Simulation summary

As measured, unstrained InTaO4 (P2/c) has a volume of 11.98 Å³/atom (diffraction). PBEsol predicts that orthorhombic InTaO<sub>4</sub> [Cmmm, No. 65] (+3% isotropic strain within the (001) plane) has a volume of 12.9 Å³/atom.
Experimentally, CuInS2 (I-42d) at ambient pressure has a volume of 21.04 Å³/atom (diffraction). PBEsol gives chalcopyrite CuInS2 [I-42d] (at 1.5 GPa) a volume of 20.4 Å³/atom.
r²SCAN-L gives orthorhombic Mg<sub>3</sub>SeO<sub>2</sub> [Cmc2<sub>1</sub>, No. 36] a volume of 15.1 Å³/atom.
PET-OMat-S (machine-learned potential) predicts that rhombohedral Pb<sub>3</sub>Ge<sub>2</sub>S<sub>2</sub>Se<sub>3</sub> [R3m, No. 160] has a volume of 26.3 Å³/atom.
As measured, ZrCu2Zn (Fm-3m) has a volume of 14.75 Å³/atom (diffraction). LDA predicts that ZrCu2Zn [Fm-3m] has a volume of 13.6 Å³/atom.
PBEsol predicts that BaMg2Cu2 [I4/mmm] (+1.5% uniaxial strain along [001]) has a volume of 22.8 Å³/atom.
PBEsol gives rhombohedral KAgF<sub>6</sub> [R-3m, No. 166] (remark: doubtful: two programs disagree under PBEsol) a volume of 15.1 Å³/atom.
r2SCAN gives rhombohedral ordered In<sub>0.8</sub>Ga<sub>0.2</sub>As [R3m, No. 160] a volume of 27.4 Å³/atom.
LDA gives trigonal ordered In<sub>0.5</sub>Ga<sub>0.5</sub>As<sub>0.75</sub>Sb<sub>0.25</sub> [P3m1, No. 156] (-0.5% isotropic strain within the (0001) plane) a volume of 26.1 Å³/atom.
r2SCAN gives tetragonal BaMg<sub>6</sub>Al<sub>2</sub> [P4/mmm, No. 123] a volume of 25.2 Å³/atom.
In the lab, unstrained Mg3BN3 (P63/mmc) shows a volume of 12.46 Å³/atom (diffraction). r2SCAN predicts that tetragonal Mg<sub>3</sub>BN<sub>3</sub> [P4/mmm, No. 123] (+2.4% [001] uniaxial strain) has a volume of 10.8 Å³/atom.
PBEsol gives tetragonal AuGaS<sub>2</sub> [I-42d, No. 122] a volume of 21.2 Å³/atom.